DFT results

Compound & Space group & System & experiment & Method & Remark & Result \\
\hline
HfSi₂O₆ & C222, orthorhombic & - & - & DFT (PBE) & doubtful & lattice constant b 9.943 Å; mean distance from the Hf site to its 4 nearest neighbours 1.954 Å \\
TeMoO6 & - & sheet & - & DFT-LDA & - & lattice constant b 3.734 Å \\
InS (indium monosulfide) & Pnnm, orthorhombic & - & a = 4.451, b = 10.65, c = 3.946 Å (orthorhombic, single crystal, 275 K, single-crystal X-ray diffraction, on the paper's own axes), density 5.2 g/cm³ (orthorhombic, 298 K) & DFT (r2SCAN) & - & lattice constant b 10.65 Å; lattice constant c 3.962 Å; density 4.904 g/cm³; mean distance to the nearest neighbour 2.525 Å; shortest distance from In to another atom 2.525 Å \\
ordered GeS₀.₅Se₀.₅ & - & freestanding sheet & - & DFT (PBE) & doubtful & lattice constant b 4.327 Å \\
CdSnO2 & Pm & - & - & PBE+D3(BJ) & doubtful & lattice constant b 3.921 Å; lattice constant c 9.405 Å \\
SbAsF₆ & Pm, monoclinic & - & - & PBE+D3(BJ) & - & lattice constant b 7.218 Å; lattice constant c 4.493 Å; density 3.865 g/cm³; mean distance to the nearest neighbour 1.881 Å; β of the conventional cell 111.9 °; shortest distance from F to its first shell of neighbours 1.784 Å \\
SnS (tin monosulfide) & - & freestanding sheet & - & DFT (PBEsol) & doubtful & lattice constant b 4.096 Å \\
CuCdO₂ & P2₁/m, monoclinic & - & - & DFT (PBEsol) & doubtful & lattice constant b 3.976 Å; lattice constant c 7.094 Å \\
SeS & P2 & - & - & PBE+D3(BJ) & doubtful & lattice constant b 4.089 Å; lattice constant c 7.271 Å; shortest distance from S to its first shell of neighbours 2.089 Å \\
AlB₃N₄ & Imm2, orthorhombic & - & - & PBE+D3(BJ) & doubtful & lattice constant b 13.25 Å \\
NaFeO2 & C2/m & +2% biaxial strain in the (001) plane & - & DFT (PBEsol) & doubtful & lattice constant b 3.009 Å; mean distance to the nearest neighbour 2.105 Å; shortest distance from O to its first shell of neighbours 2.016 Å; longest distance from O to its first shell of neighbours 2.122 Å \\
orthorhombic calcium chloride & Pnnm, orthorhombic & -1.2% biaxial strain in the (010) plane & CaCl2 (Pnnm): a = 6.261, b = 6.429, c = 4.167 Å (298 K, X-ray powder diffraction, on the paper's own axes); unstrained CaCl2 (hydrophilite, Pnnm): density 2.2 g/cm³ (X-ray) & DFT (PBE) & doubtful: the cell may not be fully relaxed & lattice constant b 6.604 Å; density 2.129 g/cm³; mean distance to the nearest neighbour 2.749 Å; shortest distance from Cl to its first shell of neighbours 2.749 Å; longest distance from Cl to its first shell of neighbours 2.773 Å; strain normal to the (010) plane 1.571 % \\